Calculated properties

DFT-r2SCAN gives Sc6Ir2Ga (space group Immm) an unscreened plasma frequency of 1.63 eV, a √⟨v_F²⟩ of 1.46 ×10⁵ m/s, an interconnect figure of merit ρλ of 31.5 ×10⁻¹⁶ Ω m², a minimum plasma energy ħω_p of 1.30 eV, a maximum plasma energy ħω_p of 1.79 eV and a ρ_0λ along the best axis of 23.8 ×10⁻¹⁶ Ω m². DFT-r2SCAN predicts that MgAu7 (space group Fm-3m) has an unscreened plasma frequency of 7.94 eV, a √⟨v_F²⟩ of 12.2 ×10⁵ m/s and an interconnect figure of merit ρλ of 9.87 ×10⁻¹⁶ Ω m². DFT-r2SCAN gives monoclinic VFe2Pt8 (space group C2/m) an unscreened plasma frequency of 3.07 eV, a √⟨v_F²⟩ of 2.67 ×10⁵ m/s, an interconnect figure of merit ρλ of 16.1 ×10⁻¹⁶ Ω m², a minimum plasma energy ħω_p of 2.87 eV, a maximum plasma energy ħω_p of 3.38 eV and a ρ_0λ along the best axis of 12.3 ×10⁻¹⁶ Ω m². DFT-r2SCAN gives orthorhombic PdAu2Al6 (space group Immm) an unscreened plasma frequency of 7.47 eV, a √⟨v_F²⟩ of 10.9 ×10⁵ m/s, an interconnect figure of merit ρλ of 10.0 ×10⁻¹⁶ Ω m², a minimum plasma energy ħω_p of 7.19 eV, a maximum plasma energy ħω_p of 7.75 eV and a ρ_0λ along the best axis of 9.32 ×10⁻¹⁶ Ω m². DFT-r2SCAN gives cubic CrAl7 (space group Fm-3m) an unscreened plasma frequency of 6.49 eV, a √⟨v_F²⟩ of 8.24 ×10⁵ m/s, an interconnect figure of merit ρλ of 10.3 ×10⁻¹⁶ Ω m² and a transport spin polarisation of -3 %. DFT-r2SCAN gives rhombohedral CaLa2Rh9 (space group R-3m) an unscreened plasma frequency of 3.54 eV, a √⟨v_F²⟩ of 2.89 ×10⁵ m/s, an interconnect figure of merit ρλ of 12.6 ×10⁻¹⁶ Ω m², a minimum plasma energy ħω_p of 2.76 eV, a maximum plasma energy ħω_p of 3.88 eV and a ρ_0λ along the best axis of 11.2 ×10⁻¹⁶ Ω m². DFT-r2SCAN predicts that Ho5Ir3 (space group P63/mcm) has an unscreened plasma frequency of 2.25 eV, a √⟨v_F²⟩ of 2.93 ×10⁵ m/s, an interconnect figure of merit ρλ of 31.2 ×10⁻¹⁶ Ω m², a minimum plasma energy ħω_p of 2.17 eV, a maximum plasma energy ħω_p of 2.41 eV and a ρ_0λ along the best axis of 26.4 ×10⁻¹⁶ Ω m². DFT-r2SCAN gives Ca2PdIn8 (space group P4/mmm) an unscreened plasma frequency of 5.34 eV, a √⟨v_F²⟩ of 8.20 ×10⁵ m/s, an interconnect figure of merit ρλ of 15.2 ×10⁻¹⁶ Ω m², a minimum plasma energy ħω_p of 4.65 eV, a maximum plasma energy ħω_p of 5.65 eV and a ρ_0λ along the best axis of 14.1 ×10⁻¹⁶ Ω m². r2SCAN+rVV10 predicts that hexagonal BaPdBi (space group P6_3/mmc) has an unscreened plasma frequency of 3.99 eV, a √⟨v_F²⟩ of 4.46 ×10⁵ m/s, an interconnect figure of merit ρλ of 18.8 ×10⁻¹⁶ Ω m², a minimum plasma energy ħω_p of 1.08 eV, a maximum plasma energy ħω_p of 4.83 eV and a ρ_0λ along the best axis of 13.3 ×10⁻¹⁶ Ω m². r2SCAN+rVV10 gives monoclinic TaS2 (tantalum disulfide) (space group C2/m) an unscreened plasma frequency of 3.14 eV, a √⟨v_F²⟩ of 4.40 ×10⁵ m/s, an interconnect figure of merit ρλ of 23.4 ×10⁻¹⁶ Ω m², a minimum plasma energy ħω_p of 1.20 eV, a maximum plasma energy ħω_p of 4.60 eV and a ρ_0λ along the best axis of 11.5 ×10⁻¹⁶ Ω m². Experiment gives TaS2 (P63/mmc) a plasma energy of 2.98 eV (single crystal, in the basal plane, in-plane reflectivity). DFT-r2SCAN gives orthorhombic Y4CoPt3 (space group Pmm2) an unscreened plasma frequency of 3.39 eV, a √⟨v_F²⟩ of 3.66 ×10⁵ m/s, an interconnect figure of merit ρλ of 18.1 ×10⁻¹⁶ Ω m², a minimum plasma energy ħω_p of 2.48 eV, a maximum plasma energy ħω_p of 4.03 eV and a ρ_0λ along the best axis of 13.6 ×10⁻¹⁶ Ω m². DFT-r2SCAN predicts that monoclinic Er2Mo2C3 (space group C2/m) has an unscreened plasma frequency of 2.96 eV, a √⟨v_F²⟩ of 4.87 ×10⁵ m/s, an interconnect figure of merit ρλ of 29.4 ×10⁻¹⁶ Ω m², a minimum plasma energy ħω_p of 2.33 eV, a maximum plasma energy ħω_p of 3.43 eV and a ρ_0λ along the best axis of 22.6 ×10⁻¹⁶ Ω m². DFT-r2SCAN gives rhombohedral Sc2Zn16Ga (space group R3m) an unscreened plasma frequency of 4.18 eV, a √⟨v_F²⟩ of 7.03 ×10⁵ m/s, an interconnect figure of merit ρλ of 20.8 ×10⁻¹⁶ Ω m², a minimum plasma energy ħω_p of 4.01 eV, a maximum plasma energy ħω_p of 4.50 eV and a ρ_0λ along the best axis of 18.6 ×10⁻¹⁶ Ω m². DFT-r2SCAN gives YPd6Au2 (space group P42/mnm) an unscreened plasma frequency of 4.09 eV, a √⟨v_F²⟩ of 5.53 ×10⁵ m/s, an interconnect figure of merit ρλ of 18.2 ×10⁻¹⁶ Ω m², a minimum plasma energy ħω_p of 3.53 eV, a maximum plasma energy ħω_p of 4.34 eV and a ρ_0λ along the best axis of 16.5 ×10⁻¹⁶ Ω m². DFT-r2SCAN predicts that tetragonal BaAg2Si2 (space group P4/nmm) has an unscreened plasma frequency of 4.93 eV, a √⟨v_F²⟩ of 6.87 ×10⁵ m/s, an interconnect figure of merit ρλ of 14.4 ×10⁻¹⁶ Ω m², a minimum plasma energy ħω_p of 3.58 eV, a maximum plasma energy ħω_p of 5.48 eV and a ρ_0λ along the best axis of 11.7 ×10⁻¹⁶ Ω m². DFT-r2SCAN gives Pt3Bi4 (space group C2/m) an unscreened plasma frequency of 4.89 eV, a √⟨v_F²⟩ of 7.08 ×10⁵ m/s, an interconnect figure of merit ρλ of 15.3 ×10⁻¹⁶ Ω m², a minimum plasma energy ħω_p of 3.85 eV, a maximum plasma energy ħω_p of 5.54 eV and a ρ_0λ along the best axis of 12.2 ×10⁻¹⁶ Ω m². DFT-r2SCAN gives orthorhombic Pd6Cu5Ge (space group Immm) an unscreened plasma frequency of 4.86 eV, a √⟨v_F²⟩ of 7.25 ×10⁵ m/s, an interconnect figure of merit ρλ of 15.8 ×10⁻¹⁶ Ω m², a minimum plasma energy ħω_p of 4.67 eV, a maximum plasma energy ħω_p of 4.98 eV and a ρ_0λ along the best axis of 15.3 ×10⁻¹⁶ Ω m². DFT-r2SCAN predicts that Ca2PdCu3Ge4 (space group P-4m2) has an unscreened plasma frequency of 5.55 eV, a √⟨v_F²⟩ of 7.19 ×10⁵ m/s, an interconnect figure of merit ρλ of 12.2 ×10⁻¹⁶ Ω m², a minimum plasma energy ħω_p of 4.25 eV, a maximum plasma energy ħω_p of 6.09 eV and a ρ_0λ along the best axis of 10.1 ×10⁻¹⁶ Ω m². DFT-r2SCAN predicts that orthorhombic Y2Pd2Al (space group Immm) has an unscreened plasma frequency of 4.08 eV, a √⟨v_F²⟩ of 4.82 ×10⁵ m/s, an interconnect figure of merit ρλ of 15.7 ×10⁻¹⁶ Ω m², a minimum plasma energy ħω_p of 2.63 eV, a maximum plasma energy ħω_p of 5.24 eV and a ρ_0λ along the best axis of 11.0 ×10⁻¹⁶ Ω m². DFT-r2SCAN predicts that monoclinic Mg4IrGe (space group C2/c) has an unscreened plasma frequency of 3.00 eV, a √⟨v_F²⟩ of 3.59 ×10⁵ m/s, an interconnect figure of merit ρλ of 21.3 ×10⁻¹⁶ Ω m², a minimum plasma energy ħω_p of 2.69 eV, a maximum plasma energy ħω_p of 3.21 eV and a ρ_0λ along the best axis of 19.8 ×10⁻¹⁶ Ω m². DFT-r2SCAN gives tetragonal Sc4ZrNi2Bi (space group I4/mcm) an unscreened plasma frequency of 1.93 eV, a √⟨v_F²⟩ of 1.96 ×10⁵ m/s, an interconnect figure of merit ρλ of 28.5 ×10⁻¹⁶ Ω m², a minimum plasma energy ħω_p of 1.23 eV, a maximum plasma energy ħω_p of 2.20 eV and a ρ_0λ along the best axis of 22.4 ×10⁻¹⁶ Ω m². DFT-r2SCAN gives orthorhombic Zr6CrRu5 (space group Immm) an unscreened plasma frequency of 3.54 eV, a √⟨v_F²⟩ of 4.27 ×10⁵ m/s, an interconnect figure of merit ρλ of 20.3 ×10⁻¹⁶ Ω m², a minimum plasma energy ħω_p of 3.43 eV, a maximum plasma energy ħω_p of 3.65 eV and a ρ_0λ along the best axis of 18.2 ×10⁻¹⁶ Ω m². DFT-r2SCAN predicts that orthorhombic Sc8InAl2 (space group Immm) has an unscreened plasma frequency of 1.33 eV, a √⟨v_F²⟩ of 1.46 ×10⁵ m/s, an interconnect figure of merit ρλ of 46.4 ×10⁻¹⁶ Ω m², a minimum plasma energy ħω_p of 0.84 eV, a maximum plasma energy ħω_p of 1.68 eV and a ρ_0λ along the best axis of 33.2 ×10⁻¹⁶ Ω m². DFT-r2SCAN gives BaAu2SnSi (space group P4/nmm) an unscreened plasma frequency of 5.21 eV, a √⟨v_F²⟩ of 7.93 ×10⁵ m/s, an interconnect figure of merit ρλ of 14.8 ×10⁻¹⁶ Ω m², a minimum plasma energy ħω_p of 4.44 eV, a maximum plasma energy ħω_p of 5.56 eV and a ρ_0λ along the best axis of 12.7 ×10⁻¹⁶ Ω m². DFT-r2SCAN gives hexagonal Ti4CuZnN2 (space group P-6m2) an unscreened plasma frequency of 3.24 eV, a √⟨v_F²⟩ of 3.29 ×10⁵ m/s, an interconnect figure of merit ρλ of 16.3 ×10⁻¹⁶ Ω m², a minimum plasma energy ħω_p of 1.86 eV, a maximum plasma energy ħω_p of 3.74 eV and a ρ_0λ along the best axis of 12.5 ×10⁻¹⁶ Ω m². DFT-r2SCAN predicts that tetragonal CaMgAu6 (space group P4/mmm) has an unscreened plasma frequency of 7.18 eV, a √⟨v_F²⟩ of 10.5 ×10⁵ m/s, an interconnect figure of merit ρλ of 10.4 ×10⁻¹⁶ Ω m², a minimum plasma energy ħω_p of 7.12 eV, a maximum plasma energy ħω_p of 7.30 eV and a ρ_0λ along the best axis of 10.0 ×10⁻¹⁶ Ω m². DFT-r2SCAN gives tetragonal BaTaRuAs2 (space group I-4m2) an unscreened plasma frequency of 2.94 eV, a √⟨v_F²⟩ of 3.62 ×10⁵ m/s, an interconnect figure of merit ρλ of 22.0 ×10⁻¹⁶ Ω m², a minimum plasma energy ħω_p of 1.17 eV, a maximum plasma energy ħω_p of 3.51 eV and a ρ_0λ along the best axis of 15.8 ×10⁻¹⁶ Ω m². DFT-r2SCAN gives CoRhCuGe (space group F-43m) an unscreened plasma frequency of 4.87 eV, a √⟨v_F²⟩ of 6.05 ×10⁵ m/s and an interconnect figure of merit ρλ of 13.1 ×10⁻¹⁶ Ω m². DFT-r2SCAN predicts that orthorhombic ZnGa3Al4 (space group Pmna) has an unscreened plasma frequency of 9.73 eV, a √⟨v_F²⟩ of 13.0 ×10⁵ m/s, an interconnect figure of merit ρλ of 7.25 ×10⁻¹⁶ Ω m², a minimum plasma energy ħω_p of 9.67 eV, a maximum plasma energy ħω_p of 9.76 eV and a ρ_0λ along the best axis of 7.14 ×10⁻¹⁶ Ω m². DFT-r2SCAN predicts that cubic La4MgPt (space group F-43m) has an unscreened plasma frequency of 1.37 eV, a √⟨v_F²⟩ of 1.52 ×10⁵ m/s and an interconnect figure of merit ρλ of 43.8 ×10⁻¹⁶ Ω m². DFT-r2SCAN gives orthorhombic PdSbO4 (space group Pnc2) an unscreened plasma frequency of 0.80 eV, a √⟨v_F²⟩ of 1.04 ×10⁵ m/s, an interconnect figure of merit ρλ of 90.5 ×10⁻¹⁶ Ω m², a minimum plasma energy ħω_p of 0.47 eV, a maximum plasma energy ħω_p of 0.95 eV and a ρ_0λ along the best axis of 69.2 ×10⁻¹⁶ Ω m². DFT-r2SCAN gives monoclinic CaMg9Ga3 (space group C2/m) an unscreened plasma frequency of 5.16 eV, a √⟨v_F²⟩ of 7.47 ×10⁵ m/s, an interconnect figure of merit ρλ of 15.1 ×10⁻¹⁶ Ω m², a minimum plasma energy ħω_p of 4.58 eV, a maximum plasma energy ħω_p of 6.15 eV and a ρ_0λ along the best axis of 12.0 ×10⁻¹⁶ Ω m².